DFT results

* SnGeO4 (Cmmm): PBE+D3(BJ) (remark: doubtful: it includes the strain energy of another functional's geometry) ΔHf -1.5 eV per atom
* (11-20)-oriented InGaAlAs3 surface (P3m1), 8.2 Å film: PBEsol IP 5.1 eV
* (110)-oriented Fe2PtNi surface (Pmmm), 6.3 Å film: LDA magnetic moment per atom 1.7 μB/atom
* Pd2GaSb, (100) film, about 7 Å thick (on the ordered crystal's own axes), with Bi for the outermost Sb: PBEsol density of electronic states g(E) within roughly 0.2 eV on either side of the Fermi level 0.414 states/eV per atom
* Cs3RbCl4 (Cmmm), neutral antisite cesium on the rubidium sublattice, 32-atom cell, from the pure elements: MACE-MPA-0 (machine-learned potential) formation energy E_f -0.1 eV
* IrPtGeSi (P21/m): revPBE density of electronic states g(E) within roughly 0.2 eV on either side of the Fermi level 0.151 states/eV per atom
* ScS (R-3m), titanium-on-scandium substitution, under +3% of biaxial strain in the (111) plane, 25% Ti: PBE density of electronic states g(E) within roughly 0.4 eV on either side of the Fermi level 0.699 states/eV per atom, spin polarisation of the electronic states near the Fermi level 17.72 %, net spin magnetic moment per cell 1.278 μB, maximum local spin moment 0.923 μB
* 1T-NbS2, nanosheet, 5 layers: PBEsol work function φ 5.5 eV
* AgCu5Sn2 (Pmm2), Cd substituting for Sn (site 1 of 2), 25% Cd: MS2 density of electronic states g(E) within roughly 0.4 eV on either side of the Fermi level 0.282 states/eV per atom
* (001)-oriented orthorhombic perovskite NaZnF3 surface, 10.8 Å film: PBEsol IP 7.3 eV
* FeCoB (Fmmm): PBEsol mean atomic volume 9 Å³ per atom
* Sn3SiO8 (C2/m), neutral vacant oxygen site (next to 1 Si), 36-atom cell, from the pure elements: PBEsol (remark: doubtful: it includes the strain energy of another functional's geometry) formation energy E_f 3.7 eV
* IrPd2NiGe2 (P-4m2), neutral antisite germanium on the iridium sublattice, 24-atom cell: PBE mean radial shift ⟨Δr⟩ of the defect's first neighbours (negative if inward) 0.046 Å, maximum change in position of a host atom 0.235 Å
* AlIn2F9 (P-3m1): PET-MAD-S 1.6 (machine-learned potential) Debye temperature (elastic) 460.1 K
* HgTe (F-43m): PBEsol a-axis length 6.510 Å, calculated density 7.901 g/cc, nearest-neighbor distance averaged over all atoms 2.819 Å, minimum interatomic distance 2.819 Å; vs expt.: a = 6.453 Å, density 8.07 g/cm³ (zincblende)
* (100)-oriented ZrTi4N5 surface (C2/m), 13.1 Å film: PET-MAD-S 1.6 (machine-learned potential) γ_surf 2.8 J/m^2
* Sn2Ge2SSe3 (Pm): r²SCAN+rVV10 a-axis length 4.572 Å, unit-cell parameter b 3.913 Å, unit-cell parameter c 11.16 Å, β (conventional cell) 90.00 degrees
* Sc3Ga2N5 (C2/m), (100) surface, 13.5 Å film: PW91 EA 3.2 eV
* Ca6Ag6SbAsP4 (P-6): r²SCAN+D3(BJ) ΔHf -0.9 eV per atom
* (100)-oriented Fe2Ni3 surface (C2/m), 10.6 Å film: r2SCAN magnetic moment per atom 1.6 μB/atom
* NbSeTe (P-3m1), nanosheet, 5 layers: PBE+rVV10L (remark: doubtful) work function φ 5.4 eV
* BInP2 (P-4m2): PBE+D3(BJ) calculated occupied-unoccupied gap 0.155 eV
* Hf2ZrTi2N5 (C2/m): r2SCAN ΔHf -1.9 eV per atom
* Ge5Si (P3m1), B substituting for Si (site 2 of 2), 1 in 6: LDA (remark: doubtful: it includes the strain energy of another functional's geometry) substitutional energy 0.8 eV